Calculated properties

ordered Hf0.5Zr0.5O2 (Cmmm, #65) / r²SCAN / calculated E_gap 4.2 eV
lithium tellurite (C2/c, #15) / PBE+D3(BJ) / mh* (harmonic average over directions) 2.362 m0
LuGaO3 (P6_3cm, #185) / GGA-PBEsol / enthalpy of formation -2.8 eV atom⁻¹
W2IrPt (Pmm2, #25) / GGA-PBE (remark: without LO-TO splitting) / highest Γ-point phonon frequency 184 cm⁻¹
Pb2HfRuO6 (I4/m, #87), under biaxial strain of +2.4% in the (110) plane / GGA-PBE / electronic density of states near the Fermi level (within about 0.2 eV) 0.291 states/eV per atom / spin polarization near the Fermi level -97.50 % / largest on-site spin moment 1.032 Bohr magnetons
ordered Ti0.5Hf0.5O2 (Pnc2, #30) / TPSS / calculated E_gap 3.3 eV [expt.: Ti0.5Hf0.5O2 (orthorhombic, Pbcn): optical gap = 3.42 eV (film, annealed, indirect allowed transition, XPS Hf:Ti 0.38:0.62, optical absorption)]
ordered In0.25Ga0.75N (P-4m2, #115) / HSE06@PBE / calculated minimum direct energy gap 2.031 eV [expt.: In0.25Ga0.75N (alloy, wurtzite, P63mc): band gap = 2.71 eV (film, spectroscopic ellipsometry)]
orthorhombic Ni4B3, under biaxial strain of +1.6% in the (010) plane / GGA-PBEsol / volume per atom 8 A^3/atom [expt.: unstrained Ni4B3 (Pnma): volume = 8.36 Å³/atom (diffraction)]
GaAl2Sb3 (Cmcm, #63) / GGA-PBE / theoretical density 4.662 g/cm³ / mean NN distance 2.737 Å / unit cell dimension a 4.605 Å / unit-cell edge length b 25.48 Å / unit-cell edge length c 5.937 Å / avg. 1NN shell distance (Sb site) 2.787 Å
ZrCr2MoN4 (P3m1, #156), P3m1 configuration, 6% heteroatomic pairs / DFT-LDA / enthalpy of formation -1.0 eV atom⁻¹
CdZn2S3 (Imm2), -0.5% biaxial strain in the (100) plane / GGA-PBEsol / total energy per atom referenced to zero strain 0.404 meV atom⁻¹ / mean in-plane stress σ∥ (positive = tensile) -0.635 GPa
ReNBr (P-6m2, #187) / rVV10 / volume per atom 15 A^3/atom